ZnMgO2 (Cm), point defect Li_i×, 36-atom supercell, elemental reference states
functional: DFT-PBEsol
remark: doubtful: it includes the strain energy of another functional's geometry
defect formation enthalpy ΔH_f: 0.33 eV

TiCo, thin film exposing the (110) face, ca. 8 Å thick, outermost titanium exchanged for gallium
functional: DFT-PBE
nearest-neighbor distance averaged over all atoms: 2.474 Å
distance between the outermost atomic planes: 6.222 Å
substituent–host nearest-neighbor distance in the film: 2.576 Å

SrPbTi2O6 (Pmm2), neutral Ti vacancy, 30-atom cell, from the pure elements
functional: MACE-MPA-0 (machine-learned potential)
defect formation enthalpy ΔH_f: 12.63 eV

InGaNSb (P3m1)
functional: DFT-PBEsol
E_f: 0.10 eV atom⁻¹

BiBr3 (C2/m)
functional: PBE+D3(BJ)
volume: 35.6 Å^3/atom
expt.: volume 36.37 Å³/atom (diffraction)

SnGe (P63mc), (10-10) surface, 7.5 Å film, hydrogen-capped
functional: DFT-r2SCAN
E_vac − E_CBM: 3.61 eV

MoWSe4 (Cm), 2D slab, 1-layer-thick film
functional: vdW-DF-C09
calculated E_g: 1.60 eV
expt.: Mo0.5W0.5Se2 (monolayer, P63/mmc): optical gap 1.57 eV (monolayer, 300 K, photoluminescence)

ZnHgSeTe (R3m), point defect Cu_Zn, 1 out of 7
functional: DFT-PBEsol
a-axis lattice constant: 4.290 Å
c-axis length: 21.05 Å
average bond length at the dopant site (4 nearest neighbors): 2.493 Å
per-atom volume change ΔV/V_0: -1.150 %

MgGeN2 (P3m1)
functional: r2SCAN+D3(BJ)
calculated E_g: 0.71 eV
expt.: MgGeN2 (Pna21): band gap 4.28 eV (film, optical transmittance)

HfO2(001) (Pbca), t_film = 15.1 Å
functional: DFT-PBEsol
IP: 7.23 eV

L12 In3Y
functional: PET-OMAD-S (machine-learned potential)
E_f: -0.49 eV atom⁻¹

BiSbSeTe2 (P1), point defect Pb_Bi (next to 4 Se and 2 Te), 1 out of 6
functional: r2SCAN+rVV10
substitution energy: -0.07 eV

ε-FeSi(001) (P213), t_film = 4.4 Å
functional: DFT-PBEsol
remark: doubtful
E_surf: 2.74 J/m2

α-GeSe (Pnma), sheet, 3 layers
functional: DFT (LDA)
calculated E_g (direct): 0.918 eV
expt.: GeSe (Pnma): smallest direct gap 1.52 eV (nanostructure, 4 layers, diffuse reflectance)

WSSe, point defect V_W× in a sheet, 36 atoms per supercell
functional: DFT-PBE
remark: doubtful
E_vac − E_CBM: 4.69 eV

Zr2CN(110) (P4/mmm), t_film = 7.0 Å
functional: WC
remark: doubtful: it includes the strain energy of another functional's geometry
E_surf: 1.68 J/m2